Calculated properties

DFT-r2SCAN run on monoclinic BaSe3 (barium triselenide) (space group C2/m, monoclinic) finished: mean atomic volume = 29.6 Å³ per atom; vs measured: BaSe3 (P-421m): volume 28.15 Å³/atom (diffraction)
DFT-PBEsol run on hexagonal Ta4SiC2Sb (space group P-6m2, hexagonal) finished: mean atomic volume = 14.5 Å³ per atom
optB86b-vdW run on cubic SrCd3O4 (space group Pm-3m, cubic) finished: mean atomic volume = 14.2 Å³ per atom
PET-OMat-S (machine-learned potential) run on MgLaCu2P2 (space group P-3m1) finished: mean atomic volume = 17.4 Å³ per atom